Simulation summary

intermetallic PdGa (Pm-3m) by rev-vdW-DF2 -> theoretical band gap 0.00 eV
intermetallic Sc2Al (P6_3/mmc), -0.5% biaxial strain in the (10-10) plane by r2SCAN -> mean density of states in a window of roughly ±0.2 eV centred on EF 1.178 states/eV per atom, energy relative to the unstrained structure 0.496 meV/atom, direction-averaged in-plane stress σip (positive for tension) -0.724 GPa
cesium iron fluoride (CsFeF6) (R-3) by PBEsol -> B0 13 GPa
L10 CoPt (P4/mmm), -0.5% uniaxial strain along [001] by PBEsol -> mean density of states in a window of roughly ±0.2 eV centred on EF 1.099 states/eV per atom, average vF 3.837 10⁵ m/s, spin polarization around the Fermi energy -62.02 %, highest spin moment of any atom 1.832 μ_B, energy relative to the unstrained structure 0.341 meV/atom, uniaxial normal stress (compression negative) -1.186 GPa; vs experimental value: CoPt (P4/mmm): ordered moment = 1.7 μB (for Co, on a powder)